Simulation summary

When Mg$_{2}$AuRh (space group P4/mmm) is calculated with PET-OMAD-S (machine-learned potential) (remark: without LO-TO splitting), the maximum zone-center phonon frequency (no LO-TO splitting) is 314 cm-1. We ran HSE06+D3(BJ) on Sr$_{3}$Bi$_{2}$O$_{4}$Te$_{2}$ (space group R-3m) and found that its theoretical bandgap energy is 1.32 eV. We ran r2SCAN+SOC on ordered GaAs$_{0.2}$Sb$_{0.8}$ (space group Cm) and found that its cell volume per atom is 27.5 Å^3/atom. We ran PET-MAD-S 1.6 (machine-learned potential) on Al$_{2}$SnSe (space group I-42d) and found that its second-order elastic constant C$_{44}$ is 33.00 GPa, its polycrystalline Poisson's ratio ν (Hill average) is 0.287, its polycrystalline longitudinal sound velocity is 4.675 km/s, its v$_{t}$ (polycrystal) is 2.554 km/s and its Debye temperature Θ$_{D}$ from the average sound velocity is 283.7 K. We ran PBEsol on WRu$_{4}$Al$_{3}$ (space group I4/mmm) (ε_[100] = -0.75%, uniaxial) (remark: without LO-TO splitting) and found that its maximum zone-center phonon frequency (no LO-TO splitting) is 374 cm-1. We ran r2SCAN on CsScS$_{2}$O$_{8}$ (space group P-3m1) and found that its lowest q = 0 optical phonon frequency ν$_{opt}$ (minus sign if imaginary) is -80.80 cm-1, its mean high-frequency relative permittivity is 2.485, its long-wavelength index of refraction (isotropic average) is 1.576 and its birefringence Δn (n$_{e}$ − n$_{o}$) is -0.038. Experiment gives CsScS2O8 (trigonal, anhydrous alum type, P321) a refractive index of 1.563 (single crystal, at 589 nm, along c). When Cs$_{2}$SnCl$_{3}$I (space group I4mm) is calculated with PET-MAD-S 1.6 (machine-learned potential) (remark: without LO-TO splitting), the maximum zone-center phonon frequency (no LO-TO splitting) is 176 cm-1. We ran SevenNet-0 (machine-learned potential) on ordered Rb$_{2}$Te$_{0.5}$Se$_{0.5}$ (space group P4/mmm) and found that its shear modulus (VRH average) is 4.94 GPa, its E$_{VRH}$ is 13.07 GPa, its second-order elastic constant C$_{11}$ is 18.27 GPa, its second-order elastic constant C$_{12}$ is 9.20 GPa, its second-order elastic constant C$_{13}$ is 8.40 GPa and its second-order elastic constant C$_{33}$ is 22.24 GPa. When SrCa$_{2}$O$_{3}$ (space group P-3m1) is calculated with PBEsol, the enthalpy of formation is -2.97 eV atom⁻¹. When KAsF6 (space group R-3) is calculated with r2SCAN, the lowest q = 0 optical phonon frequency ν$_{opt}$ (minus sign if imaginary) is 56.99 cm-1. When MgAg$_{2}$SiS$_{4}$ (space group I-4) is calculated with PBEsol, the Debye temperature Θ$_{D}$ from the average sound velocity is 259.5 K. We ran LDA on SrCa2SSe2 (space group Immm) (-2.4% biaxial strain in the (001) plane) and found that its strain energy is 11.10 meV atom⁻¹ and its avg. in-plane stress (+ = tension) is -3.073 GPa. When Ba$_{2}$Ag$_{2}$SeTeF$_{2}$ (space group P4mm) is calculated with HSE06 (remark: without LO-TO splitting), the maximum zone-center phonon frequency (no LO-TO splitting) is 250 cm-1. When BaAgBiSe$_{3}$ (space group P2$_{1}$/m) is calculated with PBEsol (remark: doubtful), the mean high-frequency relative permittivity is 10.02, the mean κ$_{lat}$ (T = 300 K) is 0.960 W/(m·K), the mean κ$_{lat}$ of the monoisotopic crystal at T = 300 K is 0.961 W/(m·K) and the long-wavelength index of refraction (isotropic average) is 3.165. We ran PBEsol on Pt3In (space group Cmmm) and found that its enthalpy of formation is -0.29 eV atom⁻¹. When monoclinic gallium(III) sulfide is calculated with DD-RSH-CAM, the theoretical bandgap energy is 3.54 eV. As measured, Ga2S3 (Cc) has an optical gap of 3.44 eV (α, monoclinic). We ran r2SCAN on Pd$_{9}$Al$_{2}$Sn (space group P-3m1) and found that its enthalpy of formation is -0.56 eV atom⁻¹. We ran mBEEF on NbW$_{2}$AlN$_{4}$ (space group P3m1) and found that its cell volume per atom is 11.6 Å^3/atom. When Ti$_{2}$Zr$_{3}$WC$_{3}$ (space group P3m1) is calculated with PBEsol, the lowest q = 0 optical phonon frequency ν$_{opt}$ (minus sign if imaginary) is -26.53 cm-1. When Co$_{4}$CuAgAl$_{2}$ (space group Cmmm) (+4.5% biaxial strain in (001), no Poisson relaxation) is calculated with HISS, the theoretical bandgap energy is 0.00 eV. When 1T-HfS2 (space group P-3m1) (-1.5% uniaxial strain along [11-20]) is calculated with QSGW, the theoretical bandgap energy is 2.17 eV. As measured, unstrained HfS2 (1T, CdI2-type, P-3m1) has a band gap of 1.99 eV (300 K, optical absorption). When SrPb$_{2}$Bi (space group P4/mmm) (-0.8% isotropic strain within the (110) plane) is calculated with HSE06, the cell volume per atom is 31.5 Å^3/atom. We ran r2SCAN on Hf$_{2}$Ti$_{2}$O (space group P4/mmm) and found that its D(E) averaged from about 0.2 eV below to about 0.2 eV above E$_{F}$ is 0.717 states/eV per atom. When ScInPbCl$_{6}$ (space group P312) is calculated with LDA (remark: doubtful: it relaxed to a cell whose proportions differ from the given one's by over 8%), the cell volume per atom is 28.1 Å^3/atom. We ran PBEsol on ordered CdS$_{0.25}$Se$_{0.75}$ (space group Pm) (+1.6% isotropic strain within the (001) plane) and found that its lowest q = 0 optical phonon frequency ν$_{opt}$ (minus sign if imaginary) is 35.73 cm-1. We ran TM on LaIrP (space group P63/mmc) and found that its cell volume per atom is 20.3 Å^3/atom. We ran PET-OMat-S (machine-learned potential) on Ni$_{2}$PtAg$_{3}$Bi$_{6}$ (space group R-3) and found that its shear modulus (VRH average) is 21.70 GPa, its E$_{VRH}$ is 58.68 GPa, its highest phonon frequency at q = 0 for the cell used in the calculation is 168.1 cm-1, its ΔE$_{mix}$ vs. P-3m1 PtAgBi$_{2}$ and P-3m1 NiAgBi$_{2}$ is 0.514 meV atom⁻¹, its polycrystalline Poisson's ratio ν (Hill average) is 0.352 and its polycrystalline longitudinal sound velocity is 2.950 km/s. We ran PBEsol on La$_{2}$AgGa$_{3}$ (space group P3m1) (under 1.5 GPa) and found that its D(E) averaged from about 0.2 eV below to about 0.2 eV above E$_{F}$ is 0.311 states/eV per atom. We ran HSE06 on ordered Al$_{0.25}$In$_{0.75}$S (space group Pm-3m) and found that its lowest q = 0 optical phonon frequency ν$_{opt}$ (minus sign if imaginary) is -127.4 cm-1. We ran HSE06 on VCrPt$_{4}$ (space group Pmmm) (remark: doubtful: the cells may be in different spin or electronic states, so their differences needn't come from the stated change) and found that its cell volume per atom is 14.8 Å^3/atom. When Sr4AuGa (space group P4/mmm) is calculated with r2SCAN, the ρλ figure of merit for c-axis transport is 26.98 10⁻¹⁶ Ω m². When SrReF6 (space group R-3) is calculated with r2SCAN, the magnetic moment per atom is 0.38 μB/atom.